{"compound": "tetragonal Y2Pd3ZnSi4", "space_group": "P-4m2", "method": "DFT (r2SCAN)", "average DOS within approximately ±0.2 eV of the Fermi level [states/eV per atom]": 0.286}
{"compound": "hexagonal YbAu2", "space_group": "P6/mmm", "measured": "YbAu2 (I4/mmm): volume = 19.54 Å³/atom (diffraction)", "method": "PET-OMat-S (machine-learned potential)", "volume per atom [A^3/atom]": 21.1}
{"compound": "tetragonal FeAgO4", "space_group": "I-4", "method": "DFT (LDA)", "net magnetization [μ_B/atom]": 0.15}
{"compound": "tetragonal La2ScO2", "space_group": "I4/mmm", "method": "HSEsol+SOC", "theoretical energy gap [eV]": 0.00}
{"compound": "rhombohedral LaClAt2", "space_group": "R3m", "system": "+3% (0001) biaxial strain, out-of-plane dimension fixed", "method": "rev-vdW-DF2", "theoretical energy gap [eV]": 1.69}
{"compound": "Ga5P2As2Sb", "space_group": "R3m", "method": "DFT (r2SCAN)", "volume per atom [A^3/atom]": 22.9}
{"compound": "HfS2", "space_group": "P63/mmc", "method": "PET-MAD-S 1.6 (machine-learned potential)", "remark": "doubtful: it includes the strain energy of another functional's geometry", "formation energy from the elements [eV per atom]": -1.58}
{"compound": "orthorhombic SnGeO4", "space_group": "Cmmm", "system": "-1.2% (100) biaxial strain", "method": "rigid-ion Morse (force field)", "volume per atom [A^3/atom]": 10.5}
{"compound": "monoclinic Ti12FeCo3", "space_group": "C2/m", "system": "-3% (001) biaxial strain, out-of-plane dimension fixed", "method": "DFT (r2SCAN)", "average DOS within approximately ±0.4 eV of the Fermi level [states/eV per atom]": 1.036, "total energy per atom referenced to zero strain [meV per atom]": 32.35, "average in-plane stress (tensile positive) [GPa]": -11.29}
{"compound": "tetragonal CaAuGa3", "space_group": "I4mm", "method": "DFT-PBEsol", "density [g/cc]": 7.581, "nearest-neighbor distance averaged over all atoms [angstrom]": 2.679, "unit cell dimension a [angstrom]": 4.161, "unit-cell edge length c [angstrom]": 11.29, "mean first-shell distance ⟨R⟩ for the Ga site [angstrom]": 2.729}
{"compound": "In4BP4Sb", "space_group": "Imm2", "method": "DFT-PBEsol", "remark": "without LO-TO splitting", "highest phonon wavenumber at q = 0 (without LO–TO splitting) [cm⁻¹]": 463}
{"compound": "hexagonal VAlO3", "space_group": "P63/mmc", "method": "DFT-PBEsol", "reflectance R at λ = 589 nm [%]": 15.17, "n(589 nm)": 2.269, "589 nm extinction coefficient": 0.109, "n(193 nm)": 2.599, "193 nm extinction coefficient": 1.226}
{"compound": "triclinic Cu3As2O8", "space_group": "P-1", "method": "hybrid DFT (HSE06)", "remark": "not the ground state", "theoretical energy gap [eV]": 3.34}
{"compound": "Ga2AlN2P", "space_group": "Imm2", "system": "+1% biaxial strain in the (010) plane, other dimensions held", "method": "LDA (VWN)", "remark": "doubtful: the gap is so narrow that the bands may be crossed or inverted", "theoretical E_g (direct) [eV]": 0.221}
{"compound": "orthorhombic MnOs6Al5", "space_group": "Cmmm", "system": "lattice fixed to that of MnFe6Al5", "method": "DFT-PBEsol", "reflectance R at λ = 589 nm [%]": 48.52, "n(589 nm)": 3.089, "589 nm extinction coefficient": 2.698, "n(193 nm)": 1.724, "193 nm extinction coefficient": 2.177}
{"compound": "monoclinic Ca5Au2", "space_group": "C2/c", "system": "-1.2% [010] uniaxial strain", "method": "WC", "average DOS within approximately ±0.4 eV of the Fermi level [states/eV per atom]": 0.805}